{"formula": "PdCo2(11-20) slab", "sg": "#164", "case": "d_slab = 3.9 Å", "xc": "DFT-PBE", "net moment [μB per atom]": 1.38}
{"formula": "ordered Cd0.25Zn0.75O", "sg": "#6", "case": "point defect Mg_Zn (site 1 of 3), substitution level 1/12", "xc": "WC", "remark": "doubtful: it includes the strain energy of another functional's geometry", "substitution energy [eV]": -2.37}
{"formula": "Zr2HfN3", "sg": "#139", "xc": "MACE-MPA-0 (machine-learned potential)", "energy of formation [eV per atom]": -1.77}
{"formula": "Cs2ClBr", "sg": "R-3m", "case": "(10-10) surface, 5.9 Å film", "xc": "DFT-PBE", "electron affinity [eV]": 1.45}
{"formula": "ordered Mg2Ge0.5Si0.5O4", "sg": "#46", "case": "point defect Cu_Mg (site 1 of 4), substitution level 1/8", "xc": "MACE-MPA-0 (machine-learned potential)", "substitution energy [eV]": 4.93}
{"formula": "NbYO4", "sg": "#13", "xc": "SevenNet-0 (machine-learned potential)", "energy of formation [eV per atom]": -3.13}
{"formula": "ordered Hf0.5Zr0.5GeS", "sg": "#99", "case": "point defect Si_Ge, 25% Si-doped", "xc": "DFT-PBE", "remark": "doubtful", "density of states within about 0.4 eV of the Fermi level [states/eV per atom]": 0.218}
{"formula": "GeSiCSn", "sg": "R3m", "case": "neutral Ge interstitial, 28-atom cell, from the pure elements", "xc": "PET-OMat-S (machine-learned potential)", "defect formation energy [eV]": 3.81}
{"formula": "vacancy-ordered double perovskite WRb2Cl6", "sg": "#225", "xc": "PBEsol+SOC", "density of states within about 0.4 eV of the Fermi level [states/eV per atom]": 0.669}
{"formula": "CoCu", "sg": "P-3m1", "xc": "DFT-PBEsol", "remark": "without LO-TO splitting", "top optical phonon [cm⁻¹]": 312}
{"formula": "ScAlO3", "sg": "R3c", "xc": "DFT (LDA)", "hole mass (harmonic mean over directions) [m_e]": 1.077, "shear modulus (Hill average) [GPa]": 108.0, "Young's modulus (Hill average) [GPa]": 274.8, "elastic constant C11 [GPa]": 402.1, "elastic constant C12 [GPa]": 189.7, "observed": "ScAlO3 (perovskite, Pnma): shear modulus 140 GPa (isotropic aggregate value)"}
{"formula": "Pd2CaGe2(100) slab", "sg": "#139", "case": "d_slab = 8.7 Å", "xc": "DFT-PBE", "surface energy [J/m²]": 0.92}
{"formula": "NbTa2Hf2CN4", "sg": "#8", "xc": "PET-OMat-S (machine-learned potential)", "volume [Å³ per atom]": 11.4}
{"formula": "Au2Mn", "sg": "#139", "xc": "DFT-PBEsol", "density of states within about 0.2 eV of the Fermi level [states/eV per atom]": 0.312, "mean Fermi velocity [10⁵ m/s]": 8.005, "spin polarisation near the Fermi level [%]": -1.37, "largest spin moment on one atom [μB]": 3.787, "observed": "ordered moment 3 μB (CaC2 type, for Mn)"}
{"formula": "open-framework Si (Si24)", "sg": "Cmcm", "xc": "HSE06@PBE", "calculated smallest direct gap [eV]": 1.140, "observed": "smallest direct gap 1.39 eV (powder, optical absorption edge)"}
{"formula": "SnTaS2Se2", "sg": "#6", "case": "nanosheet, 1 ML", "xc": "PBE+D3(BJ)", "cleavage energy [J/m²]": 0.41}
{"formula": "HfCoSi", "sg": "F-43m", "case": "(110) surface, 4.0 Å film", "xc": "DFT-PBEsol", "surface energy [J/m²]": 2.02}
{"formula": "In4CuMgS8", "sg": "#216", "xc": "DFT-PBEsol", "energy of mixing from CuIn2S4 and MgIn2S4 in the I41/amd structure [meV/atom]": 11.10}
{"formula": "GeNiSi", "sg": "F-43m", "case": "(110) surface, 5.9 Å film", "xc": "DFT (LDA)", "density of states within about 0.2 eV of the Fermi level [states/eV per atom]": 0.540}
{"formula": "ordered In0.5Ga0.5AlO3", "sg": "#146", "xc": "PBE+D3", "volume [Å³ per atom]": 9.9}
{"formula": "NbTi2Hf2N5", "sg": "#44", "xc": "SevenNet-0 (machine-learned potential)", "energy of formation [eV per atom]": -1.64}
{"formula": "Sb2SSeI2", "sg": "Pmc21", "xc": "DFT (LDA)", "calculated widest gap near the Fermi level [eV]": 1.147, "calculated gap between filled and empty levels [eV]": 1.147}
{"formula": "rock-salt GeC", "sg": "Fm-3m", "case": "(001) surface, 6.5 Å film", "xc": "r2SCAN+D3(BJ)", "remark": "doubtful: it includes the strain energy of another functional's geometry", "surface energy [J/m²]": 1.18}
{"formula": "NiCo2Si6(100) slab", "sg": "#71", "case": "d_slab = 3.8 Å", "xc": "DFT (LDA)", "density of states within about 0.2 eV of the Fermi level [states/eV per atom]": 0.525}
{"formula": "Ti", "sg": "#225", "xc": "PW91", "density of states within about 0.2 eV of the Fermi level [states/eV per atom]": 1.661, "mean Fermi velocity [10⁵ m/s]": 3.544}
{"formula": "SnSb2Te4", "sg": "#166", "case": "nanosheet, 1 ML", "xc": "HSEsol", "calculated smallest direct gap [eV]": 0.919}
{"formula": "rhombohedral Al4C3", "sg": "R-3m", "case": "N substituting for C (4-fold site), under -1.5% of biaxial strain in the (0001) plane, 1 in 12", "xc": "DFT (LDA)", "calculated widest gap near the Fermi level [eV]": 1.273, "calculated gap between filled and empty levels [eV]": 0.000, "observed": "undoped Al4C3 (R-3m): band gap 2.3 eV (single crystal, optical absorption)"}
{"formula": "H2Al2SO3", "case": "nanosheet", "xc": "r2SCAN+D3(BJ)-ATM", "mean in-plane Young's modulus of the sheet [N/m]": 174.5}
{"formula": "ordered W0.5Mo0.5Ge0.5Si1.5(010) slab", "sg": "#38", "case": "d_slab = 4.6 Å", "xc": "PET-OMat-S (machine-learned potential)", "surface energy [J/m²]": 1.83}
{"formula": "NbTa2Si9C12", "sg": "#157", "xc": "revPBE", "density of states within about 0.4 eV of the Fermi level [states/eV per atom]": 0.280}
{"formula": "Al6GaPAs6", "sg": "#44", "case": "neutral point defect Ga_i, 28-atom supercell, elemental reference states", "xc": "SCAN", "remark": "doubtful: it includes the strain energy of another functional's geometry", "defect formation energy [eV]": 2.87}
{"formula": "HfZrGeTiO8", "sg": "#82", "xc": "MACE-MPA-0+D3(BJ) (machine-learned potential)", "volume [Å³ per atom]": 10.4}